## NaLaSn2O6 (P4/mmm)
AM05 results
theoretical band gap: 1.7 eV

## C6H4BrNO3 (P21/c), P = 3 GPa
PBE0 results
theoretical band gap: 2.8 eV

## Zr4Pt2NiPd (Pm), +1.6% biaxial strain parallel to (001)
r²SCAN results
theoretical band gap: 0.0 eV

## Hg4Se3S (Cc)
HSE06+D3(BJ) results
theoretical band gap: 1.9 eV

## C14 TiCr2, -3% biaxial strain parallel to (0001)
PBEsol+DMFT results
theoretical band gap: 0.0 eV

## C6H4BClF3AsO2 (C2/c)
HSE06+D3 results
theoretical band gap: 3.8 eV

## Co3Ni5 (I-4m2), constrained to the Rh3Ni5 lattice
DFT-LDA results
theoretical band gap: 0.0 eV

## NO (P21/c)
evGW0@r²SCAN results
theoretical band gap: 7.7 eV

## Al2Se3 (Pna21)
SCAN results
theoretical band gap: 1.5 eV
lab value: Al2Se3 (α): band gap = 3.1 eV

## CaIrO3 (P6322), +1% biaxial strain parallel to (0001)
HSE results
theoretical band gap: 0.0 eV
lab value: unstrained CaIrO3 (post-perovskite, Cmcm): band gap = 0.34 eV (resistivity)

## Na2Te5 (C2/m)
HSE results
theoretical band gap: 0.5 eV

## MgLi2SiS4 (I-42m)
r²SCAN results
theoretical band gap: 3.7 eV